calcium titanate-type magnesium aluminum oxide, Nb at the Mg position (NbMg), 1 out of 10 | DFT-HSE06 | substitution energy: 5.6 eV
Zr3Nb3Au2 [R32] | OFR2 | mean atomic volume: 19 Å3/atom
PtAu5Cu6 [Immm], (001)-oriented surface, 5.9 Å thick | DFT-r2SCAN | mean density of states in a window of roughly ±0.2 eV centred on E_F: 0.291 states/eV per atom
ordered Cd0.375Hg0.625Se [Pm], Zn at the Cd position (ZnCd) (site 1 of 3), 1 out of 6 | DFT-r2SCAN | substitution energy: 0.0 eV
Ca8PtIn2 [P-1], Ga substituting for In, 1 in 6 | DFT-r2SCAN | cell parameter a: 5.387 Å | cell parameter along the b axis: 7.199 Å | c-axis length: 9.726 Å | mean distance between the dopant and its 9 nearest neighbours: 3.297 Å | relative variation of the volume per atom: -0.873 %
ordered Zr0.25Ti1.75C [Pm], neutral C monovacancy (VC) (site 1 of 3), 36-atom host supercell, chemical potentials taken from the elemental phases | DFT-PBEsol | ΔE_f: 2.8 eV
Sr2Au6Zn3 [R-3c] | vdW-DF-C09 | mean density of states in a window of roughly ±0.4 eV centred on E_F: 0.355 states/eV per atom
Ba2Ag [I4/mmm], (100)-oriented surface, 12.2 Å thick | DFT-HSE06 | work function φ: 2.6 eV
Cu2CdSiSe3Te [Cm], (010)-oriented surface, 4.1 Å thick | rev-vdW-DF2 | theoretical energy band gap: 1.4 eV
Gd2Si2O7 [P21/c], (010) surface, 11.0 Å film | DFT-PBEsol | net magnetization: 1.3 μB per atom
CaZn4Ge3 [P4/mmm], Si substituting for Ge (8-fold site), 1 in 12 | r2SCAN+SOC | mean density of states in a window of roughly ±0.4 eV centred on E_F: 0.173 states/eV per atom
A15 Mo3Al, Ag at the Mo position (AgMo), 1 out of 24 | r2SCAN+SOC | substitution energy: 2.7 eV
Hf2WTiC4 [R3m], (11-20)-oriented surface, 7.9 Å thick | HSE12s | work function φ: 3.8 eV
PbClBr [Pnma], Sn at the Pb position (SnPb), 1 out of 8 | HISS | theoretical largest energy gap near the Fermi level: 4.250 eV | theoretical electronic gap between occupied and empty levels: 4.250 eV
La2AgCu3As4 [C222] | DFT-HSE06 | mean density of states in a window of roughly ±0.4 eV centred on E_F: 0.132 states/eV per atom
RbNa2Au3Bi2 [R-3m] | SevenNet-l3i5+D3(BJ) (machine-learned potential) | formation energy: -0.3 eV per atom
Co3AlSi5 [P-1], neutral Al vacancy, 36-atom cell, from the pure elements | DFT-HSE06 (remark: doubtful: it includes the strain energy of another functional's geometry) | ΔE_f: 2.2 eV
In7NP3As3 [Imm2], neutral In monovacancy (VIn) (site 6 of 7), 28 atoms per supercell | DFT-r2SCAN (remark: doubtful: the cell isn't fully relaxed) | total magnetic moment per cell: 2.252 Bohr magnetons | highest spin moment of any atom: 0.799 Bohr magnetons
TaMoSe4 [Pmma], P substituting for Se (next to 2 Mo and 1 Ta), 1 in 16 | HSE06+D3(BJ) (remark: doubtful: the cells may differ in a second way, such as a distortion that only some of them made, so their differences needn't come from the stated change) | mean density of states in a window of roughly ±0.4 eV centred on E_F: 0.309 states/eV per atom
AlBAs2 [P1], neutral H interstitial, 24-atom cell, from the pure elements | SevenNet-0 (machine-learned potential) | ΔE_f: 0.5 eV
Ni3InAl2 [P4/mmm], (110)-oriented surface, 4.1 Å thick | DFT-r2SCAN | mean density of states in a window of roughly ±0.2 eV centred on E_F: 0.746 states/eV per atom
Rh3IrGe4 [Pm], neutral Ge monovacancy (VGe) (site 3 of 4), 32 atoms per supercell | DFT-HSE06 | mean density of states in a window of roughly ±0.4 eV centred on E_F: 0.370 states/eV per atom
MnCoPt6Pd2Ni2 [Pm] | DFT-PBEsol | average distance from Pt to its 12 nearest neighbors: 2.692 Å
Zr4InN2 [Cmcm], neutral N monovacancy (VN), 28 atoms per supercell | HSE12s | mean density of states in a window of roughly ±0.4 eV centred on E_F: 0.383 states/eV per atom
TaVMn2Ir2Al2 [P-4m2], neutral Al-on-Mn antisite defect (Al_Mn), 32 atoms per supercell | DFT-r2SCAN | average outward breathing displacement of the defect's nearest neighbours: 0.027 Å | largest displacement of a host atom: 0.098 Å
Ga2PAs [R-3m], (11-20) surface, 9.8 Å film | DFT-r2SCAN | surface energy: 0.8 J/m2
NiSe (nickel(II) selenide), (0001) surface slab, ~8 Å thick, outermost Se replaced by Te | DFT-HSE06 (remark: doubtful: this k-mesh is coarse for a metal) | work function φ: 4.4 eV
TaV5Ni2 [P-4m2] | HSE12s | theoretical energy band gap: 0.0 eV
ordered Fe2CoSi0.25Ge0.75 [P-43m] | DFT-r2SCAN | mean density of states in a window of roughly ±0.4 eV centred on E_F: 0.596 states/eV per atom | spin polarisation of the electronic states near the Fermi level: -34.25 % | highest spin moment of any atom: 2.901 Bohr magnetons | mixing energy relative to Fe2CoGe and Fe2CoSi in the F-43m structure: 2.808 meV atom⁻¹
BaHfAs2O8 [P-3], Sb at the As position (SbAs), 1 out of 6 | WC (remark: doubtful: it includes the strain energy of another functional's geometry) | substitution energy: 1.1 eV
HZn2PO5 [P-1] | DFT-r2SCAN | cell parameter a: 5.536 Å | cell parameter along the b axis: 5.688 Å | c-axis length: 6.479 Å; vs experiment: a = 5.554, b = 5.699, c = 6.473 Å (powder X-ray diffraction, on the paper's own axes)
CuAsO4 [I41md] | SevenNet-l3i5+D3(BJ) (machine-learned potential) | formation energy: -0.8 eV per atom